When w-Al$_{0.75}$Sc$_{0.25}$N with 6.25% Si and 2.08% compensating vacancies on the cation sublattice (fully relaxed, single Al$_{32}$Sc$_{12}$Si$_{3}$N$_{48}$ SQS) is calculated with r2SCAN+rVV10 (remark: not checked against measurements), the cell length a is 3.212 Å and the cell parameter c is 4.992 Å.
When NaCl-type PSn is calculated with PBEsol, the cell length a is 5.5138 Å. When it is measured, a = 5.536 Å (NaCl type, high-pressure phase quenched to ambient, powder X-ray diffraction).
When Sc-substituted wurtzite GaN (16.7% of all cation sites) with substitution limited to every second c-plane cation layer (supercell of Ga$_{40}$Sc$_{8}$N$_{48}$, σ$_{ij}$ = 0 for all components) is calculated with HSE06, the cell length a is 3.241 Å and the cell parameter c is 5.208 Å.
When orthorhombic Au$_{7}$Rb$_{3}$ (space group #65) (setting with a shortest and b longest) is calculated with r2SCAN, the cell length a is 5.613 Å, the b-axis lattice constant is 13.428 Å and the cell parameter along the c axis is 7.307 Å. Experimentally, Au7Rb3 (Cmmm) has a = 5.579, b = 13.267, c = 7.265 Å (diffraction, on the paper's own axes).